crystal  symmetry  system  theory  remark  volume per atom [Å³ per atom]  experimental value
Nb₂CuRh  #12  -  HSE06 hybrid DFT  -  15.1  -
BaSBr  Immm  -  r2SCAN meta-GGA  -  35.5  -
zirconium(III) nitride  #189  +1.2% (0001) biaxial strain  PET-OMAD-S (machine-learned potential)  -  13.1  unstrained ZrN (Fm-3m): volume = 11.99 Å³/atom (diffraction)
MgPb₂SnS₄  #10  ε_[100] = +1.2%, uniaxial  HISS  -  23.8  -
ordered Zr₀.₅Ti₀.₅N  #12  -  HSE06 hybrid DFT  -  10.6  -
CaCu₂Si₂N  #139  -  MS-PBEl  -  14.9  -
NiWF₆  #148  -  HSE06 hybrid DFT  -  13.6  -
Fe2As2O7  C2/m  -  PET-OMat-S (machine-learned potential)  doubtful: it relaxed to a cell whose proportions differ from the given one's by over 8%  12.8  -
ordered CeZnAl₂Si₀.₅Ge₀.₅  #38  -  PET-OMat-S (machine-learned potential)  -  19.2  -
MAX-phase niobium germanium carbide  -  -  DFT (PBEsol)  -  14.1  -
Ru₅Ge  #164  -  HSE06 hybrid DFT  -  13.6  -
gallium monophosphide  #36  -  r2SCAN meta-GGA  -  20.2  GaP (F-43m): volume = 20.24 Å³/atom (diffraction)
ordered Hf₀.₅Zr₀.₅TaGe  #107  ε_[110] = -1%, uniaxial  HSE06 hybrid DFT  -  18.3  -
Cs2TlInF6  Fm-3m  -  OFR2  -  20.7  -
ordered Ba₀.₅Ca₀.₅Se  #194  -  DFT (PBEsol)  -  29.7  -
ordered Ag₂SnSe₁.₅S₀.₅Te  #1  -  DFT (PBEsol)  -  28.0  -
ZrTiPt  #107  -  DFT (PBEsol)  -  17.5  -
SnGe7C4  P3m1  -  BLYP  -  17.5  -
NaHf₂N₃  #164  -0.5% (0001) biaxial strain  vdW-DF3-opt2  -  12.5  -
TiSi₂C₃  #156  +1% (10-10) biaxial strain  rSCAN  -  11.4  -
Nb₂InB₂  #65  -  AM05  -  13.5  -
eta-Ti₃N₂  -  at p = 20 GPa  r2SCAN meta-GGA  -  10.3  -
CdSbO₂Cl  #11  -  OFR2  -  17.9  -
AlB2-type ZrB2  P6/mmm  -  HISS  -  10.1  volume = 10.18 Å³/atom (diffraction)
GaBNP  #156  -  DFT (PBEsol)  -  11.7  -
A15 Nb₃Os  #223  -  PET-OMAD-S (machine-learned potential)  -  16.8  volume = 16.93 Å³/atom (diffraction)
Ag2PbS2Te  Imm2  -  PET-OMat-S (machine-learned potential)  -  28.8  -
Sn₂C₉Si  #156  -  PET-MAD-S 1.6 (machine-learned potential)  -  9.6  -
Rb₂CdF₄  #139  -0.8% (001) biaxial strain  DFT (PBEsol)  -  19.0  -
AgSc₄Zr  #123  -  r2SCAN meta-GGA  -  23.1  -
Sr₂MgBN₃  #123  -  DFT-LDA  -  15.1  -
L12 CrPt3  Pm-3m  -  r2SCAN meta-GGA  -  14.8  volume = 14.52 Å³/atom (diffraction)